Computed values

Calculations on Si2N2O (Cmc21) (at 8 GPa) with LDA yield a volume per atom of 11 A^3/atom. When Si2N2O (Cmc21) at ambient pressure is measured, the volume is 11.70 Å³/atom (diffraction).
Calculations on wurtzite ZnTe (P63mc) with PBEsol+D3(BJ)+SOC yield a computed minimum direct band gap of 0.941 eV. In experiments on ZnTe (P63mc), the band gap is 2.3 eV (nanostructure, micro-photoluminescence of single nanowires at room temperature).
With PBEsol, we obtain for ordered Si0.5Ge0.25Sn0.25 (P-4m2) a C44 of 55.75 GPa, a polycrystalline Poisson's ratio ν (Hill average) of 0.231, an empirical-model Hv of 6.888 GPa, a vL (polycrystal) of 5.519 km/s, an aggregate shear-wave velocity VS of 3.264 km/s and an elastic-constant Debye temperature TD of 373.2 K.
With r2SCAN, we obtain for B1 BaS (-0.5% biaxial strain in the (001) plane) (remark: doubtful) a CBM effective mass of 0.44 mₑ.